First-principles data

zircon LuVO4; r²SCAN; density 6.26 g/cm³; energy above competing phases -207 meV/atom; cohesive energy 6.61 eV/atom; vs observed: density 6.23 g/cm³ (zircon type)
orthorhombic Y3Rh6Ga5 (Pmmn, no. 59); r²SCAN; net magnetic moment 0.00 μB/atom
trigonal MgZrI6 (P-31c, no. 163); HSE06; computed band gap 2.52 eV
Ac4P3S (Cmmm); r²SCAN+rVV10; net magnetic moment 0.00 μB/atom
tetragonal ZrPd2 (I4/mmm, no. 139); r²SCAN+rVV10; formation energy -0.78 eV/atom
orthorhombic ScInS3 (Cmc2_1, no. 36); vdW-DF-cx; volume 22.9 Å³/atom
Li2In2SiS6 (Cc); r²SCAN; formation energy -1.04 eV/atom
orthorhombic Mn3Zn11 (Cmmm, no. 65), (100)-oriented surface; r²SCAN; surface energy 1.21 J/m2
tetradymite (Bi2Te2S) (R-3m, no. 166); r²SCAN+rVV10; volume 32.0 Å³/atom; vs observed: volume 32.29 Å³/atom (diffraction)
monoclinic Ca2TbRuO6 (P2_1/c, no. 14); HSE06 (remark: 4f levels left out); computed band gap 2.51 eV
triclinic Cu5V2O10 (P-1, no. 2); r²SCAN+U; bulk modulus 84 GPa
In2PbTe (I-42d); HSE06+D3; formation energy -0.02 eV/atom
triclinic Co(C6H6O2N4S)2(NO3)2 (P-1, no. 2); r²SCAN; density 1.82 g/cm³; energy above competing phases 446 meV/atom; cohesive energy 4.58 eV/atom
La2Pd2Al (C2/c), (021) surface; r²SCAN; work function 3.19 eV
orthorhombic SrIn2Se4 (Fddd, no. 70), (121)-oriented surface; r²SCAN+rVV10; surface energy 0.51 J/m2
monoclinic Cs2Gd4Cu4S9 (C2/m, no. 12), (20-1)-oriented surface; r²SCAN; surface energy 0.56 J/m2